DFT (LDA) gives ordered InP₀.₅As₀.₅ (space group No. 8) (biaxially strained by -0.8% in the (001) plane) a V/N of 26.0 Å³ per atom.
DFT (LDA) predicts that Se (space group No. 12) (remark: doubtful: it includes the strain energy of another functional's geometry) has a ΔE relative to P3121 of 72.44 meV/atom.
DFT-r2SCAN gives rutile MnO₂ (biaxially strained by -0.5% in the (001) plane) a magnetic moment per atom of 0.00 μB/atom.
DFT-PBE predicts that Al₃As₂Ga₂P₃ (space group No. 8) (biaxially strained by -1.5% in the (100) plane) has a maximum first-shell bond length around aluminum of 2.459 angstrom and a lattice strain Δd/d0 of the (100) planes of 0.948 %.
PET-OMAD-S (machine-learned potential) predicts that hexagonal diamond Si has a Hill shear modulus of 49.81 GPa, an aggregate Young's modulus Y (VRH) of 125.1 GPa, an elastic constant C11 of 157.7 GPa, an elastic constant C12 of 57.96 GPa, an elastic constant C13 of 37.96 GPa and an elastic constant C33 of 186.2 GPa. Measurements on Si (Fd-3m) find a shear modulus of 68.9 GPa. Measurements on Si (diamond, Fd-3m) find a Young's modulus of 169 GPa (298 K, in the (111) plane).
DFT-PBEsol gives FeIP (space group No. 31) a lowest zone-centre optic mode frequency (negative when imaginary) of 116.8 cm^-1.
PBE+U predicts that Ti2N2O (space group Cmc21) has a me* of 0.99 m₀.
DFT (LDA) predicts that C₅PbSi₄ (space group No. 156) (remark: doubtful: the gap is so narrow that the bands may be crossed or inverted) has a calculated bandgap energy of 0.05 eV.
DFT (LDA) predicts that CdMg₆Se₈Zn (space group No. 65) (biaxially strained by +0.5% in the (100) plane) has a cell parameter a of 7.618 angstrom, a b-axis length of 21.78 angstrom, a c lattice constant of 3.828 angstrom, a crystallographic density Dx of 4.996 g/cc, a mean nearest-neighbor separation of 2.684 angstrom and a d_min(Zn–first shell) of 2.612 angstrom.
BLYP gives HfVTi2O8 (space group P422) (remark: doubtful: it includes the strain energy of another functional's geometry) an E_f of -2.98 eV/atom.
DFT (LDA) predicts that MoNbS₅Te₃W₂ (space group No. 6) has a near-Fermi-level density of states (DOS, window half-width ≈ 0.4 eV) of 0.388 states/eV per atom.
DFT-PBEsol gives CoRh (space group Cmcm) (remark: not the ground state) a crystallographic density Dx of 11.04 g/cc, a mean nearest-neighbor separation of 2.412 angstrom, a cell parameter a of 2.599 angstrom, a b-axis length of 9.512 angstrom, a c lattice constant of 3.939 angstrom and a Rh-site bond length averaged over the 8 nearest neighbours of 2.575 angstrom.
PBE+D3(BJ) gives LaSbTe₄ (space group No. 187) a crystallographic density Dx of 6.343 g/cc, a mean nearest-neighbor separation of 3.126 angstrom, a cell parameter a of 4.372 angstrom, a c lattice constant of 12.19 angstrom and a La-site bond length averaged over the 6 nearest neighbours of 3.162 angstrom.
DFT-PBE gives fcc Ir (space group No. 225) (under 5 GPa pressure) a near-Fermi-level density of states (DOS, window half-width ≈ 0.2 eV) of 0.949 states/eV per atom and an average Fermi velocity of 7.691 10⁵ m/s.
DFT (LDA) predicts that bronze-phase O₂Ti has a V/N of 11.5 Å³ per atom. Experimentally, O2Ti (P42/mnm) has a volume of 10.41 Å³/atom (diffraction).
DFT-PBE predicts that Cu₂La (space group No. 191) has a V/N of 21.3 Å³ per atom. In the lab, Cu2La (P6/mmm) shows a volume of 20.81 Å³/atom (diffraction).
DFT (LDA) gives β-N₂SZr₂ a V/N of 13.9 Å³ per atom. As measured, it has a volume of 14.47 Å³/atom (diffraction).
PET-MAD-S 1.6 (machine-learned potential) predicts that In3NAsSb (space group P3m1) (-0.8% biaxial strain in the (0001) plane) has a V/N of 25.2 Å³ per atom.
DFT-PBE predicts that Hf3ZrO8 (space group Pmm2) (-1.6% biaxial strain in the (001) plane) has a cell parameter a of 3.540 angstrom, a b-axis length of 7.078 angstrom, a c lattice constant of 5.280 angstrom, a crystallographic density Dx of 9.471 g/cc, a mean nearest-neighbor separation of 2.050 angstrom and a d_min(Zr–first shell) of 2.060 angstrom.
DFT-PBEsol gives Ba₃In₂O₆ (space group No. 139) (biaxially strained by -0.8% in the (100) plane) an E(ε) − E(0) of 0.928 meV/atom and an average of the two in-plane principal stresses (tension taken as positive) of -0.986 GPa.
PBE+D3 predicts that Al₄AsGa₄N₇ (space group No. 6) (under 3 GPa pressure) has a near-Fermi-level density of states (DOS, window half-width ≈ 0.4 eV) of 0.054 states/eV per atom.
SevenNet-l3i5 (machine-learned potential) gives matlockite ClFPb (biaxially strained by +3% in the (001) plane) an E(ε) − E(0) of 5.956 meV/atom and an average of the two in-plane principal stresses (tension taken as positive) of 1.438 GPa.
DFT-r2SCAN predicts that ordered HgS₀.₅Se₀.₅ (space group No. 166) has a near-Fermi-level density of states (DOS, window half-width ≈ 0.2 eV) of 0.466 states/eV per atom and an average Fermi velocity of 5.030 10⁵ m/s.
DFT-PBEsol gives Al₂CuNi (space group No. 123) (biaxially strained by -1% in the (001) plane) a near-Fermi-level density of states (DOS, window half-width ≈ 0.2 eV) of 0.221 states/eV per atom.
HSE06@PBE gives β-O₇P₂Zn₂ (space group No. 12) a calculated bandgap energy of 5.60 eV.
DFT-PBE predicts that BaHfO₆PbZr (space group No. 47) (using the BaPbZrTiO₆ cell parameters) (remark: doubtful) has a me* of 0.61 m₀.
DFT-PBE gives CuCo2Ni (space group Pmm2) a magnetic moment per atom of 1.02 μB/atom.
DFT-PBEsol predicts that Co₂FeMn (space group No. 44) ((001)-plane biaxial strain: +2.4%, cell clamped out of plane) has a mean nearest-neighbor separation of 2.438 angstrom, a d_min(Fe–first shell) of 2.421 angstrom and a maximum first-shell bond length around iron of 2.885 angstrom.
DFT-PBEsol predicts that Pb3ZrTi2O9 (space group Cmmm) has a V/N of 12.8 Å³ per atom.
DFT (LDA) gives CdHgSSe (space group No. 156) (uniaxially strained by -1.5% along [112̄0]) a V/N of 25.5 Å³ per atom.
MACE-MPA-0 (machine-learned potential) predicts that RuAl2 (space group I4/mmm) (at 12 GPa) has a V/N of 13.0 Å³ per atom.
DFT-PBE gives Ga₂PdPt (space group No. 123) (using the PtNiGa₂ cell parameters) a lowest zone-centre optic mode frequency (negative when imaginary) of 61.48 cm^-1.